Simulation summary

| Crystal | Space group | System | Method | Remark | Result | experiment |
|---|---|---|---|---|---|---|
| kesterite Cu2ZnSnSe4 | I-4, no. 82 | -3% strain applied along the [100] axis | DFT-PBEsol | - | energy relative to the unstrained cell 2.672 meV/atom; uniaxial stress, positive in tension -1.201 GPa | - |
| C27H22N2O | P-1, no. 2 | - | PET-MAD-S 1.6+D3(BJ) (machine-learned potential) | - | volume 9.0 Å³/atom | volume = 9.21 Å³/atom (110 K, diffraction) |
| Ti2Co3NiAl10 | Amm2, no. 38 | -0.8% strain applied along the [010] axis | DFT (r2SCAN) | - | density of states within about 0.4 eV of the Fermi level 0.408 states/eV per atom; energy relative to the unstrained cell 0.705 meV/atom; uniaxial stress, positive in tension -2.193 GPa | - |
| Ga2Al4AsSb5 | Pmm2, no. 25 | - | DFT-PBEsol | - | lowest optical phonon at the zone centre (negative if imaginary) 45.13 cm⁻¹ | - |
| C2N2S | Pbca, no. 61 | - | N12 | - | electron effective mass 1.72 m_e | - |
| Ta2MnIn | P4/mmm | - | AM05 | doubtful | mean Fermi velocity 3.530 10⁵ m/s | - |
| SiO2 | Ama2 | at 12 GPa | mBJ | - | theoretical smallest direct gap 9.259 eV | SiO2 (P42/mnm) at ambient pressure: optical gap = 8.75 eV (single crystal, 290 K, optical absorption threshold) |
| SnTiMoS6 | P3m1, no. 156 | - | OFR2 | - | theoretical band gap 0.00 eV | - |
| Sr2YBiO2Te3 | Cm, no. 8 | ε_biax = +1.2% in the (001) plane | DFT-PBEsol | - | hole mass (harmonic mean over directions) 0.558 m_e; energy relative to the unstrained cell 1.711 meV/atom; mean in-plane stress, positive in tension 0.886 GPa | - |
| CaAu5Si2 | Immm, no. 71 | -0.5% strain applied along the [010] axis | DFT (r2SCAN) | - | volume 19.0 Å³/atom | - |
| XeC2O4F2 | C2/m, no. 12 | - | r2SCAN+D3(BJ) | - | static dielectric constant 2.7 | - |
| SrO | P63/mmc | -1% biaxial strain in the (11-20) plane | hybrid DFT (HSE06) | - | strain normal to the (11-20) plane 0.651 % | - |